First-principles data

formula	space group	system	functional	computed minimum direct energy gap [eV]	experiment
Pb3Zr2HfO9	#6	-	HSE06 hybrid DFT	3.956	-
MoSnSi	#153	-2% biaxial strain in the (0001) plane	r²SCAN+D3(BJ)	0.601	-
thortveitite-type magnesium diarsenate	-	+2% biaxial strain in the (001) plane	DFT (PBE)	2.957	-
ordered ZnS0.75Se0.25	#156	-	HSE06@PBE	2.769	-
GeSiN2O	Cm	+1.5% biaxial strain in the (001) plane	DFT (PBE)	3.134	-
3R-ScAgO2	-	-	DFT (PBEsol)	2.692	-
ordered CdSn0.5Si0.5N2	#7	-	r2SCAN meta-GGA	0.933	-
WMoS4	P-6m2	-1.2% uniaxial strain along [11-20]	PBE+D3(BJ)	1.605	unstrained Mo0.5W0.5S2 (alloy, 2H, P63/mmc): smallest direct gap 1.94 eV (80 K, reflectance spectroscopy)
wurtzite gallium monophosphide	#186	+1% biaxial strain in the (0001) plane	HSE06@PBE	1.849	GaP (P63mc): band gap 2.19 eV (nanostructure, film, 10 K, photoluminescence excitation)
ordered Ga0.5Al0.5P0.25As0.75	#115	+1% biaxial strain in the (001) plane	HSE06@PBE	1.843	-
silicon(IV) oxide (SiO2)	#33	+3% uniaxial strain along [001], other dimensions held	PW91	5.933	unstrained SiO2 (P42/mnm): optical gap 8.75 eV (single crystal, 290 K, optical absorption threshold)
Mg2AsI	R3m	-1.5% uniaxial strain along [11-20]	GW (G0W0 from PBEsol)	1.543	-
ordered Cd0.25Zn0.75S0.5Te0.5	#35	+2% biaxial strain in the (010) plane	DFT (PBEsol)	0.668	-
Sc3YB2N6	#8	-	DFT (PBE)	2.318	-
InTaS2Se2	#6	-0.5% biaxial strain in the (100) plane	PBE0	1.361	-
cubic LaAlO3	Pm-3m	at 6 GPa	HSE06 hybrid DFT	5.104	LaAlO3 (perovskite, R-3c) at ambient pressure: band gap 5.6 eV
Y2Sc2GaN5	#160	-	LAK	1.770	-
ordered In0.75Al0.25N	#8	+1.5% biaxial strain in the (001) plane, other dimensions held	HSE06@PBE	1.228	-
ordered Sn0.5Ge0.25Si0.25O2	#5	-1.5% biaxial strain in the (001) plane	PBE0@PBE	5.193	-
BeY2As2Te	P-6m2	-	HSE06 hybrid DFT	2.203	-
GaAlAs2	P3m1	-2.4% biaxial strain in the (0001) plane	HSEsol	1.703	-
6H-carborundum	-	+1.2% biaxial strain in the (11-20) plane	PBE0@PBE	4.758	unstrained SiC (3C, F-43m): smallest direct gap 5.8 eV (X5v-X1c critical point transition, assigned with band calculation, reflectivity)
monoclinic zirconium(IV) oxide	-	-3% biaxial strain in the (001) plane	DFT (PBEsol)	3.953	unstrained ZrO2 (monoclinic, P21/c): smallest direct gap 5.3 eV (electron energy loss spectroscopy)
antiperovskite Rb3AuO	Pm-3m	-	SCAN	0.302	-